Simulation summary

Crystal, Space group, Case, Method, Result, measured
HgSb₂S₄, C2/m, -, HSE06, calculated smallest direct gap 2.108 eV, -
ordered Bi₂Se₀.₅S₁.₅Te, Pm, -, SevenNet-l3i5+D3(BJ) (machine-learned potential), energy of formation -0.33 eV/atom, -
ordered In₀.₅Ga₀.₅P₀.₂₅As₀.₇₅, P3m1, +3.6% [0001] uniaxial strain, LDA, "energy relative to the unstrained cell 11.86 meV/atom; uniaxial stress, positive in tension 4.462 GPa", -
AlZr₂Hf, I4/mmm, -, r2SCAN, volume 20.9 Å³/atom, -
spinel Al₂CdO₄, -, under +3% shear between [110] and [001], r2SCAN, lowest optical phonon at the zone centre (negative if imaginary) 140.6 cm⁻¹; mean electronic relative permittivity 3.447; long-wavelength refractive index (mean over directions) 1.857, -
SrAl2O4, C2, +0.75% biaxial strain in the (010) plane, r2SCAN, lattice constant a 9.042 Å; lattice constant b 5.035 Å; lattice constant c 8.565 Å; density 3.509 g/cm³; mean distance to the nearest neighbour 1.860 Å; shortest distance from Sr to its first shell of neighbours 2.512 Å, -
Ni₂Ta, P6/mmm, -, LAK, volume 13.5 Å³/atom, Ni2Ta (I4/mmm): volume = 13.23 Å³/atom (diffraction)
TlHI₂, I4/mcm, -, r2SCAN, hole mass (harmonic mean over directions) 0.525 m_e; highest zone-centre vibration of the computed cell 699.1 cm⁻¹, -